formula; space group; case; experimental value; method; remark; result
monoclinic KIO₄; P2/c, monoclinic; -; KIO4 (I41/a): volume = 17.49 Å³/atom (diffraction); DFT (r2SCAN); -; atomic volume 16.1 Å3/atom
YCo5; P6/mmm; double counting: fixed, kelvin: 1200; -; PBEsol+DMFT at 1200 K with a fixed double counting, paramagnetic; -; "paramagnetic DMFT band gap 0.0 eV; DMFT mass renormalization 2.0; Sommerfeld coefficient γ per formula unit from DMFT 79.9 mJ/(mol K²); maximum persistent local magnetic moment along one axis in the paramagnetic state (DMFT) 1.0 Bohr magnetons; largest equal-time local moment along one axis in DMFT 1.61 Bohr magnetons"
trigonal Sr₂(HF₂)F₅; P3̄m1, trigonal; -; -; hybrid DFT (HSE06); -; computed band gap Eg 4.13 eV
Cr4O5(OH)3; Pm; -; -; r2SCAN+U; the magnetic order is undecided; magnetic moment 0.73 μB/atom
orthorhombic Pb₂ZnWO₆; Pmn2₁, orthorhombic; -; -; DFT (r2SCAN); -; magnetic moment 0.00 μB/atom
tetragonal Li₂Cu₂HfS₄; I4̄2m, tetragonal; -; -; DFT (PBE); -; E_f -0.99 eV atom⁻¹
monoclinic Ag₂S₄O₁₃; C2, monoclinic; -; -; hybrid DFT (HSE06); -; computed minimum direct band gap 5.12 eV
tetragonal CdThV₂O₈; I4̄m2, tetragonal; -; -; r2SCAN+rVV10; -; atomic volume 13.8 Å3/atom
orthorhombic SrZn; Cmcm, orthorhombic; -; -; DFT (r2SCAN); -; E_f -0.20 eV atom⁻¹
cubic NiTe₂; Pa3̄, cubic; -; NiTe2 (melonite, P-3m1): density = 7.74 g/cm³ (calculated from cell); r2SCAN+rVV10; -; "theoretical density 8.11 g/cm^3; energy above the convex hull of competing phases 61 meV atom⁻¹; cohesive energy per atom 3.49 eV atom⁻¹; DOS at EF 0.40 per eV per atom"
tetragonal Sc₂AlGe₂; P4/mbm, tetragonal; -; -; DFT (PBE); -; E_f -0.67 eV atom⁻¹
monoclinic Hg₃Ga₄Se₉; C2, monoclinic; -; -; r2SCAN+rVV10; -; E_f -0.54 eV atom⁻¹
cubic Zr₂CoOs; Fm3̄m, cubic; -; -; DFT (r2SCAN); -; atomic volume 17.2 Å3/atom
monoclinic CaAl₂SiO₆; Cc, monoclinic; -; -; DFT (r2SCAN); -; magnetic moment 0.00 μB/atom
orthorhombic CaMn₂O₄; Fddd, orthorhombic; -; -; hybrid DFT (HSE06); -; computed band gap Eg 3.72 eV
orthorhombic Ni₂SnP; Pnma, orthorhombic; -; -; DFT (r2SCAN); -; magnetic moment 0.00 μB/atom
β-NaFeO₂; -; -; -; a study of an altermagnet's splitting in HSE06 (with r2SCAN+U's k-mesh correction); -; average altermagnetic splitting ⟨ΔE⟩ from HSE06 0.026 eV
Heusler Co₂MnSb; -; -; -; DFT (PBE); -; E_f -0.05 eV atom⁻¹
monoclinic Ra₇O₄I₆; C2/m, monoclinic; -; -; r2SCAN+rVV10; -; magnetic moment 0.00 μB/atom
Cs2PdS2; Immm; -; -; hybrid DFT (HSE06); -; computed band gap Eg 2.21 eV
Rb3HgClF4; P4/mmm; -; -; DFT (r2SCAN); -; E_f -2.34 eV atom⁻¹
hexagonal NiMnS₂; P6₃mc, hexagonal; -; -; DFT (r2SCAN); -; "theoretical density 4.78 g/cm^3; energy above the convex hull of competing phases 27 meV atom⁻¹; cohesive energy per atom 4.22 eV atom⁻¹"
La2Ni2SbP; Pmmn; -; -; DFT (PBE); -; atomic volume 21.6 Å3/atom
Na4LiI5; Immm; -; -; r2SCAN+rVV10; -; E_f -1.44 eV atom⁻¹